Simulation summary

compound & space group & theory & average volume per atom [Å³/atom] & measured \\
\hline
ZnTe (zinc telluride) & No. 181 & DFT-LDA & 24.0 & ZnTe (F-43m): volume = 28.22 Å³/atom (diffraction) \\